First-principles data

At the LDA level, Au2In (Cmcm, no. 63) (remark: without LO-TO splitting) shows a highest Γ-point phonon frequency of 155 cm⁻¹.

At the HISS level, NbPt2 (Immm, no. 71) (uniaxially strained by +3% along [010]) shows a calculated bandgap energy of 0.00 eV.

According to PBEsol+U, Mg5ZnS2Te4 (Cm) has a hole effective mass (harmonic mean over directions) of 0.686 mₑ.

At the HSE06 level, CdCuOS (P4/nmm, no. 129) (+0.75% isotropic strain within the (100) plane) shows a frequency of the lowest Γ-point optical mode (negative values denote imaginary frequencies) of -100.4 cm⁻¹.

At the HSE06+D3(BJ) level, AlTe (Fm-3m) (remark: doubtful: it includes the strain energy of another functional's geometry) shows an energy relative to the R3m phase of 129.1 meV per atom.

According to GAM, CrRh2Pt (C2/m, no. 12) (remark: doubtful) has a magnetization M of 0.44 μB per atom.

According to r2SCAN, Zr4PtGe (I422, no. 97) has a cell volume per atom of 20.2 Å³ per atom.

According to BEEF-vdW, Co2NiAl (P4/mmm, no. 123) (at a pressure of 3 GPa) has a cell volume per atom of 11.3 Å³ per atom.

According to HSE06+D3, SO2 (P2_12_12_1, no. 19) (+3% shear deformation between [001] and [010]) has a calculated smallest valence-to-conduction band gap at the same k-point of 4.775 eV, a strain-induced change in total energy of 0.322 meV per atom and a τ_shear of 0.192 GPa.

According to r2SCAN, In3AlAs2Sb2 (Pmm2, no. 25) (uniaxially strained by +2% along [010]) has a cell volume per atom of 30.5 Å³ per atom.

At the HSE06 level, Ti3TaIn2 (P4/mmm, no. 123) (at a pressure of 5 GPa) shows a cell volume per atom of 17.8 Å³ per atom.

At the MGGAC level, RbLi7O4 (P-43m, no. 215) shows a hole effective mass (harmonic mean over directions) of 2.494 mₑ.

As measured, CsI (CsCl structure, Pm-3m) at ambient pressure has a = 4.568 Å (299 K). As measured, CsI (Pm-3m) at ambient pressure has a density of 4.51 g/cm³ (298 K, unactivated). At the r2SCAN level, CsCl-type CsI (Pm-3m) (at 0.5 GPa) shows a length of lattice vector a of 4.557 angstrom, a density of 4.560 g/cc, an average nearest-neighbor distance ⟨d_NN⟩ of 3.946 angstrom, a shortest Cs–X distance (X in the first shell) of 3.946 angstrom, a first-shell Cs bond distance (max.) of 3.946 angstrom and a relative change in volume ΔV/V_0 of -3.659 %.

At the r2SCAN level, Y6Co4NiPd (I4/mmm, no. 139) (uniaxially strained by +2.4% along [100]) shows a frequency of the lowest Γ-point optical mode (negative values denote imaginary frequencies) of 63.75 cm⁻¹.

According to HSE06, MoPt2Co (P4/mmm, no. 123) (remark: doubtful: differences from other cells or methods may come from unequal k-meshes, smearings or other settings) has a frequency of the lowest Γ-point optical mode (negative values denote imaginary frequencies) of 90.27 cm⁻¹.

At the GW (G0W0@r²SCAN) level, In2Al3N5 (R3m, no. 160) shows a calculated bandgap energy of 2.06 eV.

As measured, SrCu2Sn2 (C2/m) has a = 11.197, b = 4.322, c = 4.859 Å (single crystal, diffraction, on the paper's own axes). According to r2SCAN, SrCu2Sn2 (C2/m, no. 12) (uniaxially strained by +2% along [001]) has a length of lattice vector a of 11.23 angstrom, a lattice parameter b of 4.297 angstrom, a c-axis lattice parameter of 4.932 angstrom, a density of 6.653 g/cc, an average nearest-neighbor distance ⟨d_NN⟩ of 2.725 angstrom and a shortest Sr–X distance (X in the first shell) of 3.190 angstrom.

According to r2SCAN, LuScSi2O7 (C2, no. 5) has a hole effective mass (harmonic mean over directions) of 3.094 mₑ.

At the MS1 level, LiGeF3 (R3m, no. 160) shows a cell volume per atom of 14.1 Å³ per atom.

At the PBEsol level, VMnAl2 (F-43m, no. 216) (remark: doubtful: the gap is so narrow that the bands may be inverted) shows a CBM effective mass of 0.84 mₑ.

At the PBEsol level, K2ThSnSeS3 (Pm) shows a polycrystalline shear modulus in the Voigt-Reuss-Hill approximation of 21.88 GPa, a Hill Young's modulus E_H of 55.13 GPa, a maximum zone-centre phonon frequency ω_max of the modelled cell of 275.2 cm⁻¹, a ΔE_mix vs. P2/m K2ThSnSe4 and P2/m K2ThSnS4 of 9.416 meV per atom, a VRH Poisson's ratio of 0.260 and a v_L (polycrystal) of 3.886 km s⁻¹.

According to r2SCAN, Ba2TiGeO6 (Fm-3m, no. 225) has a calculated smallest valence-to-conduction band gap at the same k-point of 3.050 eV.

According to PBEsol, BaRhGa (P4/nmm, no. 129) (remark: doubtful) has a c-axis lattice parameter of 7.932 angstrom and a mean Ba-site bond distance (CN = 9) of 3.337 angstrom.

According to PBEsol, MnNiIrSn (Pmmm, no. 47) has a density of states within about 0.2 eV of the Fermi energy of 0.499 states/eV per atom, a mean Fermi velocity ⟨v_F⟩ of 3.558 10⁵ m/s, a spin polarization near E_F of -36.15 %, a polycrystalline shear modulus in the Voigt-Reuss-Hill approximation of 83.76 GPa, a Hill Young's modulus E_H of 219.3 GPa and a largest local magnetic moment (spin contribution) of 3.513 μB.

At the MACE-MPA-0 (machine-learned potential) level, Sc2NbAlC (P4/mmm) shows a cell volume per atom of 17.2 Å³ per atom.

At the HSE06 level, Hf5CN4 (I4/m, no. 87) (at a pressure of 6 GPa) shows a cell volume per atom of 11.5 Å³ per atom.

At the AM05 level, Hf6N2O (P-31m) (at 2.5 GPa) shows a density of states within about 0.2 eV of the Fermi energy of 0.662 states/eV per atom.

According to PBEsol, Ti6Zn2As (P-62m, no. 189) has a frequency of the lowest Γ-point optical mode (negative values denote imaginary frequencies) of 130.8 cm⁻¹.

According to PBEsol, Mg2CdSe3 (Cmc2_1, no. 36) has a ΔH_f of -1.00 eV atom⁻¹.

According to PBEsol, TaNbMo10 (C2/m, no. 12) has a bulk modulus B of 266 GPa.

According to r²SCAN-L, Pt4Pd3Au5 (Cm) has a cell volume per atom of 16.5 Å³ per atom.

Experiment gives unstrained Ba2ZrO4 (I4/mmm) a volume of 17.16 Å³/atom (diffraction). According to PET-MAD-S 1.6 (machine-learned potential), K2NiF4-type Ba2ZrO4 (uniaxially strained by -1% along [100]) has a cell volume per atom of 16.8 Å³ per atom.